Calculated properties

HAlO2 (Pmn21) by DFT (r2SCAN) (remark: without LO-TO splitting) => maximum zone-center phonon frequency (no LO-TO splitting) 2729 cm-1; vs experimental value: HAlO2 (boehmite, orthorhombic, Cmc21): highest zone-centre phonon = 3290 cm⁻¹ (powder, 300 K, FTIR)
SrCaZr2O6 (Imm2) by SevenNet-l3i5 (machine-learned potential) (remark: without LO-TO splitting) => maximum zone-center phonon frequency (no LO-TO splitting) 767 cm-1
cubic elpasolite Cs₂F₆FeNa by DFT (PBE) (remark: without LO-TO splitting) => maximum zone-center phonon frequency (no LO-TO splitting) 453 cm-1
GaS, nanosheet by PET-OMAD-S (machine-learned potential) (remark: without LO-TO splitting) => maximum zone-center phonon frequency (no LO-TO splitting) 354 cm-1
ordered In₀.₅Ga₀.₅Sb (P3m1, No. 156) by DFT (PBE) (remark: without LO-TO splitting) => maximum zone-center phonon frequency (no LO-TO splitting) 194 cm-1
AlLa₃ (Pm3̄m, No. 221), constrained to the La₃In lattice by PET-OMat-S (machine-learned potential) (remark: without LO-TO splitting) => maximum zone-center phonon frequency (no LO-TO splitting) 121 cm-1
BN (Fmm2, No. 42), under uniaxial strain of +2% in the [010] direction, other dimensions fixed by vdW-DF-cx (remark: without LO-TO splitting) => maximum zone-center phonon frequency (no LO-TO splitting) 1388 cm-1; vs experimental value: unstrained BN (hexagonal, AA' stacking, P63/mmc): highest zone-centre phonon = 1366 cm⁻¹ (Raman spectroscopy)
CSi₃ (R3m, No. 160), uniaxial strain ε = -3% along [0001] by Tersoff (force field) (remark: without LO-TO splitting) => maximum zone-center phonon frequency (no LO-TO splitting) 897 cm-1
Bi₅SbSe₄Te₅ (Cm, No. 8) by GFN1-xTB (tight binding) (remark: without LO-TO splitting) => maximum zone-center phonon frequency (no LO-TO splitting) 200 cm-1
In4PAs3 (P-43m), +0.8% uniaxial strain along [111] by DFT (PBEsol) (remark: without LO-TO splitting) => maximum zone-center phonon frequency (no LO-TO splitting) 292 cm-1
C₂YZn₃ (P6/mmm, No. 191) by PET-OMat-S (machine-learned potential) (remark: without LO-TO splitting) => maximum zone-center phonon frequency (no LO-TO splitting) 341 cm-1
CrN₂Zr (P6̄m2, No. 187) by SevenNet-0 (machine-learned potential) (remark: not the ground state; without LO-TO splitting) => maximum zone-center phonon frequency (no LO-TO splitting) 493 cm-1